Calculated properties

PBE predicts that tetragonal Cd₃S₂Se (space group #119) has a lowest q = 0 optical phonon frequency ν_opt (minus sign if imaginary) of 43.70 1/cm.
MACE-MPA-0 (machine-learned potential) predicts that orthorhombic CrTa intermetallic (space group #65) (in the unit cell of GaTa) has a lowest q = 0 optical phonon frequency ν_opt (minus sign if imaginary) of 50.65 1/cm.
MACE-MPA-0 (machine-learned potential) predicts that trigonal ZrSi₇C₈ (space group #156) has a lowest q = 0 optical phonon frequency ν_opt (minus sign if imaginary) of -52.73 1/cm.
bond-order (force field) predicts that tetragonal ordered CdSe₀.₅Te₀.₅ (space group #115) (under biaxial strain of -2.4% in the (001) plane) has a lowest q = 0 optical phonon frequency ν_opt (minus sign if imaginary) of 78.16 1/cm.
PBEsol predicts that orthorhombic In₃PAs₂ (space group #36) has a lowest q = 0 optical phonon frequency ν_opt (minus sign if imaginary) of 41.46 1/cm.
MACE-MPA-0 (machine-learned potential) predicts that orthorhombic AgCuAl₂ intermetallic (space group #25) has a lowest q = 0 optical phonon frequency ν_opt (minus sign if imaginary) of 91.90 1/cm.
PET-MAD-S 1.6 (machine-learned potential) predicts that monoclinic Ga₄Al₄P₇Sb (space group #6) has a lowest q = 0 optical phonon frequency ν_opt (minus sign if imaginary) of 52.70 1/cm.
MACE-MPA-0 (machine-learned potential) gives trigonal ordered Ge₀.₇₅Si₀.₂₅ (space group #156) a lowest q = 0 optical phonon frequency ν_opt (minus sign if imaginary) of 61.42 1/cm.
PET-OMAD-S (machine-learned potential) predicts that hexagonal tantalum vanadium nitride TaVN₂ (space group #187) has a lowest q = 0 optical phonon frequency ν_opt (minus sign if imaginary) of 213.5 1/cm.
PBE predicts that orthorhombic HgZnSTe (space group #25) (under biaxial strain of +1.6% in the (001) plane) has a lowest q = 0 optical phonon frequency ν_opt (minus sign if imaginary) of 33.29 1/cm.
MACE-MPA-0+D3(BJ) (machine-learned potential) predicts that rhombohedral ordered KCl₀.₅Br₀.₅ (space group #166) (under biaxial strain of -1% in the (0001) plane) has a lowest q = 0 optical phonon frequency ν_opt (minus sign if imaginary) of 84.61 1/cm.
PBEsol+D3 predicts that trigonal ordered Cd₀.₅Hg₀.₅Te (space group #156) (-2% axial strain in the [11-20] direction) has a lowest q = 0 optical phonon frequency ν_opt (minus sign if imaginary) of 20.01 1/cm.
Stillinger-Weber (force field) predicts that tetragonal ordered HgSe₀.₂₅Te₀.₇₅ (space group #121) has a lowest q = 0 optical phonon frequency ν_opt (minus sign if imaginary) of 54.61 1/cm.
PET-OMat-S (machine-learned potential) gives tetragonal CoCu₂ intermetallic (space group #139) a lowest q = 0 optical phonon frequency ν_opt (minus sign if imaginary) of 146.1 1/cm.
SevenNet-0 (machine-learned potential) gives hexagonal MgZnNF (space group #187) (under biaxial strain of -3% in the (0001) plane, other dimensions fixed) a lowest q = 0 optical phonon frequency ν_opt (minus sign if imaginary) of -57.79 1/cm.
GFN1-xTB (tight binding) gives rhombohedral ordered CoGe₀.₂₅Si₀.₇₅ (space group #146) (under 16 GPa) a lowest q = 0 optical phonon frequency ν_opt (minus sign if imaginary) of 163.5 1/cm.
PET-OMat-S (machine-learned potential) predicts that chalcopyrite ZnSnAs₂ (space group #122) (under 1.5 GPa) has a lowest q = 0 optical phonon frequency ν_opt (minus sign if imaginary) of 54.66 1/cm.
rVV10 gives rhombohedral InSbSe₃ (space group #160) (under biaxial strain of -1.5% in the (0001) plane) a lowest q = 0 optical phonon frequency ν_opt (minus sign if imaginary) of 42.51 1/cm.
SevenNet-0 (machine-learned potential) predicts that tetragonal sodium lanthanum zirconium oxide NaLaZr₂O₆ (space group #123) has a lowest q = 0 optical phonon frequency ν_opt (minus sign if imaginary) of -89.82 1/cm.
In experiments on BiOBr (layered BiOBr, P4/nmm), the refractive index is 2.2 (nanostructure, at 1550 nm, in the basal plane, spectral ellipsometry). PBE+D3(BJ) predicts that tetragonal BiOBr has a lowest q = 0 optical phonon frequency ν_opt (minus sign if imaginary) of 64.24 1/cm, a mean high-frequency relative permittivity of 6.726, a polarization-averaged long-wavelength refractive index of 2.594 and a birefringence (n_e − n_o) of -0.382.
PET-MAD-S 1.6 (machine-learned potential) predicts that Ag9InSnBi (space group P3m1) has a lowest q = 0 optical phonon frequency ν_opt (minus sign if imaginary) of 46.24 1/cm.
PBE+D3(BJ) gives ZrTe2 (space group P-3m1) (+1.5% biaxial strain in the (0001) plane, other dimensions held) a lowest q = 0 optical phonon frequency ν_opt (minus sign if imaginary) of 100.0 1/cm.
PBEsol gives a two-dimensional structure of SbTe₂ a lowest q = 0 optical phonon frequency ν_opt (minus sign if imaginary) of 90.88 1/cm.
PET-OMAD-S (machine-learned potential) predicts that monoclinic TaSi₃C₄ (space group #8) has a lowest q = 0 optical phonon frequency ν_opt (minus sign if imaginary) of 148.7 1/cm.